Simulation summary

GGA-PBEsol predicts that monoclinic InScSi₂O₇ in #5 (under biaxial strain of +2% in the (010) plane) has a mean atomic volume of 12.0 Å³ per atom.
GGA-PBE gives Fe2IrPd in P4/mmm (-0.8% biaxial strain in the (001) plane) a mean atomic volume of 13.5 Å³ per atom.
PET-OMat-S+D3(BJ) (machine-learned potential) predicts that hexagonal ordered In₀.₅Ga₀.₅S in #187 has a mean atomic volume of 23.7 Å³ per atom.
When TiSi2 (Fddd) at ambient pressure is measured, the volume is 14.14 Å³/atom (diffraction). PET-MAD-S 1.6 (machine-learned potential) gives C54 TiSi2 in Fddd (at 1.5 GPa) a mean atomic volume of 13.7 Å³ per atom.
GGA-PBE gives trigonal ZnCd₃Se₂Te₂ in #156 (-4.5% uniaxial strain parallel to [0001]) a mean atomic volume of 30.8 Å³ per atom.
r²SCAN gives cubic ordered Si₀.₅Ge₀.₅ in #225 a mean atomic volume of 17.6 Å³ per atom.
MACE-MPA-0 (machine-learned potential) gives tetragonal ordered GaSb₀.₅As₀.₅ in #115 (under biaxial strain of -3% in the (100) plane) a mean atomic volume of 25.7 Å³ per atom.
Experiment gives unstrained SnSrO3 (Pnma) a volume of 13.13 Å³/atom (diffraction). GGA-PBE predicts that cubic perovskite SnSrO₃ (-2% uniaxial strain parallel to [001]) has a mean atomic volume of 13.7 Å³ per atom.
In experiments on NbO2 (I41/a), the volume is 11.59 Å³/atom (diffraction). MACE-MPA-0 (machine-learned potential) predicts that tetragonal NbO₂ in #141 has a mean atomic volume of 12.8 Å³ per atom.
MACE-MPA-0 (machine-learned potential) gives rhombohedral Hg₂PBr in #166 a mean atomic volume of 25.2 Å³ per atom.
r²SCAN predicts that monoclinic ordered Zr₀.₂₅Ti₀.₇₅O₂ in #10 (under biaxial strain of -2% in the (010) plane) has a mean atomic volume of 10.7 Å³ per atom.
PW91 gives monoclinic Al₆Cu₄CoRu in #10 (P = 6 GPa) a mean atomic volume of 13.4 Å³ per atom.
GGA-PBE predicts that NbSiCSn in R3m (at 3 GPa) has a mean atomic volume of 16.7 Å³ per atom.
In the lab, unstrained Pt2Te3 (R-3m) shows a volume of 23.54 Å³/atom (diffraction). PBE+D3(BJ) gives Pt2Te3 in R-3m (+2.4% uniaxial strain along [0001]) a mean atomic volume of 23.6 Å³ per atom.
GGA-PBE gives Ru3Pt in Pm-3m a mean atomic volume of 14.3 Å³ per atom.
Experimentally, LiC (Immm) has a volume of 11.99 Å³/atom (diffraction). GGA-PBE gives orthorhombic LiC in #71 a mean atomic volume of 11.8 Å³ per atom.